Computed values

Experimentally, unstrained Se2W (2H, P63/mmc) has a band gap of 1.2 eV. Se2W (P6_3/mmc) (under -4.5% of biaxial strain in the (0001) plane) was studied in GFN1-xTB (tight binding), where its calculated largest Eg near the Fermi energy equals 0.827 eV and its calculated E_LUMO − E_HOMO equals 0.827 eV.

Experiment gives AlSb (F-43m) a band gap of 1.63 eV (zincblende). AlSb (F-43m) was studied in DFT-r2SCAN, where its calculated largest Eg near the Fermi energy equals 1.553 eV and its calculated E_LUMO − E_HOMO equals 1.553 eV.